Simulation summary

[r2SCAN+rVV10] CuIn5Te8 (space group P-42m, No. 111): E_form = -0.40 eV/atom
[r²SCAN] Ir2SnSb (space group P-6m2, No. 187), (20-21) surface plane: surface energy per unit area = 1.44 J/m^2
[HSE06] Ag20Bi3PdF32 (space group I-42m, No. 121): computed bandgap = 1.18 eV
[r²SCAN] KLa3Te4 (space group R-3m): V/N = 36.6 Å3/atom
[r2SCAN+U] La2AlMoO6 (space group P21/c, No. 14): elastic shear modulus = 82 GPa, Young's modulus (Y) = 214 GPa
[an estimate of Ce³⁺'s light (PBEsol ΔSCF and a learned potential's force constants)] Ca2Lu3GaSi2O12 (space group I41/acd): estimated Stokes shift of the Ce³⁺ emission = 0.29 eV, estimated FWHM of each of the two Ce³⁺ emission bands at 300 K = 224 meV
[HSE06] ordered In0.25Ga0.75Sb0.75As0.25 (space group Pmn21, No. 31): V/N = 28.7 Å3/atom
[r²SCAN] TiNb3SiS4 (space group I4/mcm): V/N = 30.8 Å3/atom
[r²SCAN] Rb17Sc3In16Hf2O40 (space group Pm, No. 6): crystal density = 5.96 g/cm3, energy relative to competing phases = 37 meV/atom, cohesive energy Ec = 4.48 eV/atom
[r²SCAN] BaSrAlTaO6 (space group P4/nmm, No. 129): V/N = 12.2 Å3/atom
[HSE06] alpha-Ag3VO4: net magnetization = 0.00 μB per atom
[RPBE] TaC (space group P63/mmc), (10-10) surface, slab: large: O adsorption energy (RPBE) = -1.36 eV
[r²SCAN] YTaO4 (space group I41/amd, No. 141), (110) surface plane: surface energy per unit area = 0.87 J/m^2
[r²SCAN] LiCuP2N4 (space group Pc, No. 7): elastic shear modulus = 113 GPa, Young's modulus (Y) = 279 GPa
[r²SCAN] Ir2ZrAl (space group P4/mmm, No. 123): elastic shear modulus = 102 GPa, Young's modulus (Y) = 265 GPa
[r2SCAN+U] Rb5CuPu6Cl36 (space group P3) (remark: the magnetic order is undecided): net magnetization = 0.00 μB per atom
[r²SCAN] Cu5Zr12N18 (space group P-62m), (0001) surface: surface energy per unit area = 0.85 J/m^2
[r2SCAN+rVV10] K2NH2 (space group C2, No. 5), (10-1) surface plane: electron work function = 1.96 eV
[r²SCAN] Dy3(SeO3)4F (space group P63mc, No. 186): E_form = -2.23 eV/atom
[r2SCAN+rVV10] beta-In(IO3)3: EST (hole) = 0.72 eV, hole polaron level above the VBM = 2.32 eV
[r2SCAN+rVV10] Li2Cr2O7 (space group P-1, No. 2): E_form = -1.99 eV/atom
[r²SCAN] NiCu2Al3 (space group P-3m1, No. 164), (01-12) surface plane, NSP calculation: electron work function = 4.71 eV
[r²SCAN] Ca3TiO5 (space group P4/mmm, No. 123): E_form = -3.26 eV/atom
[r²SCAN] WIr (space group Pnma, No. 62), (010) surface plane (remark: on (010), O next to W, H to Ir and W): ΔE‡_diss(H2O*, r²SCAN) = 0.56 eV, transition-state (TS) energy for H2O splitting at the r2SCAN level = -0.29 eV